Computed values

PET-OMat-S (machine-learned potential) run on CrFeSe6Sr2 [Fm-3m, no. 225] finished: formation energy = -0.74 eV per atom
HSE06 run on Fe6N [P-31m] finished: calculated band gap = 0.00 eV
PBEsol run on AlIn5N4P2 [P3m1, no. 156], +1% uniaxial deformation along [11-20] finished: calculated band gap = 0.00 eV
r²SCAN run on F6InKLi2 [R-3, no. 148] finished: density = 3.153 g/cm³, mean distance to the nearest neighbour = 2.043 Å, lattice constant a = 5.287 Å, lattice constant c = 18.39 Å, mean distance from the K site to its 6 nearest neighbours = 2.648 Å
r²SCAN run on A15 Nb3Si, -2.25% (001) biaxial strain finished: density of states within about 0.2 eV of the Fermi level = 1.004 states/eV per atom, mean in-plane stress, positive in tension = -8.150 GPa
r2SCAN0 run on Ca4GeMg4Si3 [I4mm, no. 107], +1.5% (001) biaxial strain, out-of-plane dimension fixed finished: calculated band gap = 1.25 eV
MS0 run on CSi5 [C222], +3% biaxial strain in the (010) plane finished: calculated smallest direct gap = 0.504 eV
AM05 run on TlPbI3 (thallium lead triiodide) [Cmcm, no. 63] finished: volume = 40.5 Å³ per atom; vs experiment: volume = 40.81 Å³/atom (diffraction)
N12 run on AgBi3Pt4Sr2 [P-4m2, no. 115] finished: density of states within about 0.2 eV of the Fermi level = 0.478 states/eV per atom
HSE06 run on Al3CuMo2 [P4/mmm, no. 123] finished: volume = 14.9 Å³ per atom
r²SCAN run on IrPd3 [Pm-3m], on the lattice of IrRh3 finished: longitudinal speed of sound in a polycrystal = 5.515 km/s, transverse speed of sound in a polycrystal = 2.727 km/s, elastic Debye temperature = 379.2 K
r²SCAN run on Li2TiF6 [P42/mnm] finished: hole mass (harmonic mean over directions) = 3.485 m_e
PBEsol run on CsTcF6 [R-3m] finished: volume = 18.5 Å³ per atom
B3LYP run on ClPrS [P4/nmm, no. 129] finished: calculated band gap = 2.24 eV
PBE+U run on HfO6Sr2V [P-1, no. 2] finished: volume = 12.9 Å³ per atom
MACE-MPA-0 (machine-learned potential) run on CsCoCl3 [P63/mmc], +1.5% biaxial strain in the (0001) plane finished: energy relative to the unstrained cell = 1.092 meV/atom, mean in-plane stress, positive in tension = 0.392 GPa